Calculated properties

| formula | space group | system | functional | remark | result | observed |
|---|---|---|---|---|---|---|
| Sc2PSe | P4/mmm | with the lattice vectors of Sc2AsSe | r2SCAN | - | density of states within about 0.2 eV of the Fermi level 0.398 states/eV per atom; mean Fermi velocity 6.259 10⁵ m/s; Drude plasma energy (mean over directions) 4.654 eV; Drude plasma energy (in the basal plane) 4.633 eV; Drude plasma energy (along c) 4.695 eV; resistivity times mean free path, ρλ (mean over directions) 15.45 10⁻¹⁶ Ω m² | - |
| Au5Ba | P6/mmm | - | HSE06 | - | energy of formation -0.4 eV per atom | - |
| Li2Po (dilithium polonide) | Fm-3m | - | PBEsol | - | volume 24 Å³ per atom | - |
| IrSb | P63/mmc | +2.4% uniaxial strain along [1-100] | PBEsol | - | density of states within about 0.2 eV of the Fermi level 0.494 states/eV per atom; mean Fermi velocity 7.218 10⁵ m/s; energy relative to the unstrained cell 4.193 meV/atom; uniaxial stress, positive in tension 2.951 GPa | - |
| RhVSb | F-43m | at 7.5 GPa | r2SCAN | - | calculated band gap 0.0 eV | - |
| WTaSe3S | Pm | +1.5% equibiaxial strain in (001) | r2SCAN+D3(BJ) | - | lattice constant a 5.890 Å; lattice constant b 3.398 Å; lattice constant c 6.581 Å; density 8.354 g/cm³; mean distance to the nearest neighbour 2.499 Å; shortest distance from Ta to its first shell of neighbours 2.445 Å | - |
| Al2W2Nb3Ti | I4mm | - | optB88-vdW | - | calculated band gap 0.0 eV | - |
| Ga2ZnHf | P4/mmm | - | HSE06 | without LO-TO splitting | top optical phonon 213 cm⁻¹ | - |
| Sc6Ga2O | Fm-3m | - | PBEsol | - | resistivity at 300 K 59 μΩ cm | - |
| SiO2 (silicon(IV) oxide) | P2_1 | at 4 GPa | HISS | - | calculated smallest direct gap 8.807 eV | SiO2 (P42/mnm) at ambient pressure: optical gap = 8.75 eV (single crystal, 290 K, optical absorption threshold) |
| MoSnS3Te | P3m1 | - | mBEEF | - | density of states within about 0.2 eV of the Fermi level 0.105 states/eV per atom | - |
| MnVCo6Ga4 | C2/m | - | LDA | - | calculated band gap 0.0 eV | - |
| LuYInGa | P4mm | - | HISS+SOC | - | calculated band gap 0.0 eV | - |
| AlGa2InAs4 | Pmm2 | +0.8% equibiaxial strain in (001) | r2SCAN | - | calculated band gap 0.9 eV | - |
| InBY4Sb6 | Cm | - | vdW-DF-cx | - | density of states within about 0.4 eV of the Fermi level 0.254 states/eV per atom | - |
| AlGaIn2Se4 | C2 | +3% equibiaxial strain in (001) | MVS | - | calculated band gap 1.7 eV | - |